| compound | symmetry | case | method | result | experiment |
|---|---|---|---|---|---|
| CaAgCrCl6 | P-31c | - | r²SCAN + spin-orbit coupling | magnetic anisotropy energy density 0.0018 MJ/m³; magnetocrystalline anisotropy energy 0.0024 meV per magnetic atom | - |
| AuSnGeTe3 | P2_1/m | - | r²SCAN+rVV10 | EFG tensor eigenvalue Vzz for Au -24.6 ×10²¹ V/m²; ηQ(Au) 0.88; Au NQCC (absolute value) 326 MHz; maximum gold nuclear quadrupole resonance (NQR) frequency 183 MHz | - |
| BiRuO4 | Cmcm | - | r2SCAN | antiferromagnetic-to-paramagnetic transition temperature 364 K; T_ord (mean field) 835 K; paramagnetic Curie temperature θp -493 K; magnon bandwidth 230 meV; maximum spin wave speed c_max 75 km/s | - |
| Rh2AsO6 | Pnnm | - | HSE06 | highest Rh on-site moment magnitude within atom-centered spheres 0.46 μB; highest O on-site moment magnitude within atom-centered spheres 0.11 μB | - |
| MnPtSnO6 | P4_2nm | 300 K | r²SCAN+U | cubic force at classical thermal amplitudes (% of harmonic) 13; percent of heat-carrying phonon scattering due to four-phonon processes 10; Wigner coherence term as a percentage of total κL 2 | - |
| manganese(IV) oxide | I4/m | - | r²SCAN+U | paramagnetic Curie temperature θp -20 K | MnO2 (phase not stated): Curie-Weiss temperature -480 K |
| EuIrP | P2_13 | - | r²SCAN+U | paramagnetic Curie temperature θp 18 K | - |
| Nb4AuSnB2 | P-6m2 | - | r2SCAN | B NQCC (absolute value) 0.077 MHz; maximum boron nuclear quadrupole resonance (NQR) frequency 0.039 MHz | - |
| germanium(IV) oxide | Ama2 | 300 K | r2SCAN | lattice heat conductivity 7.9 W/(m·K); κL (isotopically pure) 8.0 W/(m·K); κL at 100 nm grain size 5.6 W/(m·K); lattice thermal diffusivity (D_lat) 4.5 mm²/s; heat-capacity-weighted relative anharmonic linewidth (% of phonon frequency) 1.7 | GeO2 (P42/mnm): thermal conductivity 52.9 W/(m K) (film, 1100 nm, along c, 300 K, time-domain thermoreflectance) |
| Rb3Na2IrO6 | C2/m | - | r2SCAN | D(EF) with spin-orbit interaction 0.28 per eV per atom | - |
| Hf6Fe5Ir | Cmmm | - | r2SCAN | EFG tensor eigenvalue Vzz for Ir -7.24 ×10²¹ V/m²; ηQ(Ir) 0.25; Ir NQCC (absolute value) 143 MHz; maximum iridium nuclear quadrupole resonance (NQR) frequency 72.2 MHz | - |
| VBi | Pmma | - | r²SCAN + spin-orbit coupling | magnetic anisotropy energy density 1.17 MJ/m³; magnetocrystalline anisotropy energy 0.34 meV per magnetic atom | - |